Computed values

compound & symmetry & case & method & remark & result & expt. \\
\hline
cubic perovskite BaMoO$_{3}$ & - & Ge$_\text{Mo}$ defect, 14.3% Ge substitution & PBEsol+DMFT & - & largest long-lived d-shell local moment in the paramagnetic state 0.608 μB; maximum equal-time d-shell moment 1.812 μB & - \\
CuMg$_{4}$Zn & #97 & - & HSE & doubtful: it includes the strain energy of another functional's geometry & formation energy -0.08 eV per atom & - \\
AsBiSe(110) slab & #62 & 3.5 Å thick film & GGA-PBEsol & - & electron affinity (EA) 4.48 eV & - \\
AlMn$_{2}$(110) slab & #139 & 9.7 Å thick film & rMS-RPBEl & doubtful: it includes the strain energy of another functional's geometry & surface energy 2.42 J/m2 & - \\
F$_{2}$MnS$_{2}$Sr$_{2}$ & #115 & neutral Sr$_\text{Mn}$ defect, supercell size: 28 atoms & r²SCAN & - & M$_{tot}$ per cell 5.001 μB; maximum site-projected spin moment 4.171 μB & - \\
CaClCs$_{2}$I$_{3}$(010) slab & #71 & 12.1 Å thick film & GGA-PBEsol & - & surface energy 0.12 J/m2 & - \\
Al$_{4}$BaLa$_{2}$O$_{12}$Sr & #139 & - & SevenNet-l3i5 (machine-learned potential) & - & formation energy -2.94 eV per atom & - \\
Pd4AuIn3 & P4/mmm & - & r2SCAN+SOC & - & density of states within about 0.4 eV of the Fermi energy 0.353 states/eV per atom & - \\
MgZrSb & I4/mmm & - & GGA-PBEsol & - & mean atomic volume 22.8 Å³ per atom & - \\
MgSe & Cm & - & r2SCAN+rVV10 & - & m$_{e}$* 0.21 m_0 & - \\
RbLiSnBr3Cl3 & P1 & - & HSE & - & formation energy -1.38 eV per atom & - \\
AlTi$_{3}$ & #139 & Zn$_\text{Al}$ defect, sublattice concentration 1/9 & GGA-PBEsol & - & ΔE$_{sub}$ 0.48 eV & - \\
Ag$_{2}$AlTi & #123 & - & r2SCAN+rVV10 & - & net magnetic moment μ 0.30 Bohr magnetons per atom & - \\
CoHfScZn(110) slab & #99 & 4.5 Å thick film & HSE & - & density of states within about 0.2 eV of the Fermi energy 0.388 states/eV per atom; maximum site-projected spin moment 1.621 μB & - \\
HfPtSr(100) slab & #129 & 4.7 Å thick film & GGA-PBEsol & - & electron work function 2.50 eV & - \\
AgAsRb$_{2}$S$_{4}$ & #2 & - & r²SCAN & - & a-axis lattice constant 6.790 Å; b-axis length 7.038 Å; cell length c 11.09 Å & - \\
La3PdGe3 & Imm2 & - & r2SCAN+D3(BJ)-ATM & - & density of states within about 0.2 eV of the Fermi energy 0.732 states/eV per atom & - \\
IrNiY$_{2}$(010) slab & #38 & 7.7 Å thick film & DFT-LDA & doubtful: it includes the strain energy of another functional's geometry & surface energy 1.57 J/m2 & - \\
La8CoCu2 & C2/m & Cd substituting for Cu, 1 in 6 & r²SCAN & - & a-axis lattice constant 19.28 Å; b-axis length 4.052 Å; cell length c 8.828 Å; mean dopant-site bond length (CN = 7) 3.269 Å; relative change in volume per atom 0.997 % & - \\
O$_{4}$Pb$_{3}$ & #55 & P$_\text{O}$ defect (3-fold site), sublattice concentration 1/16 & r²SCAN & doubtful: the moment doesn't fit the electron count, so bands are partly filled on this k-mesh & calculated widest band gap in the vicinity of the Fermi level 0.585 eV; calculated ε(lowest unoccupied) − ε(highest occupied) 0.000 eV & O4Pb3 (P42/mbc): band gap 2.1 eV (n-type) \\
Pd$_{3}$Se(100) slab & #82 & 12.6 Å thick film & HSE & - & calculated electronic band gap 0.00 eV & - \\
Hf$_{2}$Se$_{3}$Te & #156 & - & rVV10 & - & density of states within about 0.4 eV of the Fermi energy 0.214 states/eV per atom & - \\
Au$_{2}$Ca$_{2}$PSb & #156 & - & PET-OMat-S (machine-learned potential) & - & Hill shear modulus 25.35 GPa; E$_{Hill}$ 65.79 GPa; elastic constant C$_{11}$ 121.2 GPa; elastic constant C$_{12}$ 65.57 GPa; elastic constant C$_{13}$ 27.96 GPa; elastic constant C$_{33}$ 57.04 GPa & - \\
AgNiTe$_{2}$ & #166 & Co$_\text{Ag}$ defect, sublattice concentration 1/7 & r²SCAN & - & density of states within about 0.4 eV of the Fermi energy 0.530 states/eV per atom & - \\
PdSb$_{2}$U & #129 & - & mBEEF & - & density of states within about 0.4 eV of the Fermi energy 0.894 states/eV per atom; maximum site-projected spin moment 2.179 μB & - \\
L21 AlCo$_{2}$Ta & - & - & r²SCAN & - & density of states within about 0.4 eV of the Fermi energy 0.209 states/eV per atom; maximum site-projected spin moment 1.167 μB & ordered moment 0.75 μB (for Co) \\
CsCl-type RuSi & - & Pb$_\text{Si}$ defect, sublattice concentration 1/16 & mBEEF & doubtful: it includes the strain energy of another functional's geometry & ΔE$_{sub}$ 4.33 eV & - \\
TaVCrC2 & R3m & - & r²SCAN & - & elastic constant C$_{33}$ 443.3 GPa; elastic constant C$_{44}$ 108.1 GPa; Poisson's ratio ν$_{H}$ in the Hill approximation 0.290; aggregate compressional wave velocity V$_{P}$ 6.811 km/s; aggregate shear-wave velocity V$_{S}$ 3.707 km/s; θ$_{D}$ from elastic constants 559.6 K & - \\
Ti2WCu & P4/mmm & (110) surface, 6.7 Å film & vdW-DF2 & doubtful: it includes the strain energy of another functional's geometry & surface energy 1.95 J/m2 & - \\
SrSiV2O8 & P-3 & - & LDA+U & without LO-TO splitting & ω$_{max}$(Γ) 985 1/cm & - \\
CoGe$_{4}$Ir(101) slab & #123 & 13.3 Å thick film & r²SCAN & doubtful: the cells may differ in a second way, such as a distortion that only some of them made, so their differences needn't come from the stated change & surface energy 0.89 J/m2 & - \\
AgAuPd$_{2}$Sn$_{4}$(11$\bar{2}$0) slab & #164 & 10.4 Å thick film & GAM & - & density of states within about 0.2 eV of the Fermi energy 0.422 states/eV per atom & - \\